First-principles data

Within vdW-DF-cx, IrO2 (space group P42/mnm) is found to have a net spin moment of 0.00 Bohr magnetons per atom.
ThO2 (space group Fm-3m, No. 225) was studied in HSEsol, where its bulk modulus B0 equals 215 GPa. In experiments on it, the bulk modulus is 195.3 GPa.
CsOs2O6 (space group Fd-3m) was studied in r2SCAN+D3, where its longitudinal sound speed cl equals 5.82 km/s, its transverse sound velocity vt equals 3.38 km/s and its Debye temperature TD equals 458 K. In the lab, it shows a Debye temperature of 232 K (β-pyrochlore).
Bi2Ca (space group Cmcm, No. 63) was studied in B3LYP, where its formation energy from the elements equals -0.55 eV/atom.
RbBiGeS4 (space group P21/c) was studied in DFT (r2SCAN), where its a-axis length equals 6.658 Å, its b-axis length equals 6.904 Å, its cell parameter along the c axis equals 18.065 Å and its lattice parameter β equals 108.04 °.
Ru2MnGe (space group Fm-3m) was studied in B3LYP, where its formation energy from the elements equals -0.34 eV/atom.
Hf3Ge2 (space group P4/mbm) was studied in HSEsol, where its volume equals 18.4 Å³ per atom.
LaTe3 (space group Cmcm) was studied in BEEF-vdW, where its formation energy from the elements equals -1.06 eV/atom.
Within DFT-PBE, Ca4LaO10B3 (space group Cm, No. 8) is found to have a volume of 13.2 Å³ per atom. Measurements on it find a volume of 13.01 Å³/atom (diffraction).
CeCoIn5 (space group P4/mmm) was studied in PBE0 (remark: in its own antiferromagnetic order), where its net spin moment equals 0.00 Bohr magnetons per atom.
Within DFT (LDA), LuPrSe3 (space group Cmcm, No. 63) is found to have a formation energy from the elements of -1.89 eV/atom.
Within r2SCAN+D4, A15 V3Ge is found to have a single-crystal elastic constant C33 of 299 GPa, a single-crystal elastic constant C44 of 62.7 GPa and a single-crystal elastic constant C66 of 62.7 GPa. Experiment gives it a C44 of 70 GPa (A15).